We ran HSE06 hybrid DFT on Mn2FePb3 [Cmmm] and found that its net spin moment is 1.80 μB per atom.
Experimentally, SrO (Fm-3m) has a volume of 17.18 Å³/atom (diffraction). When NaCl-type strontium monoxide is calculated with HSE06 hybrid DFT, the volume is 17.2 Å3/atom.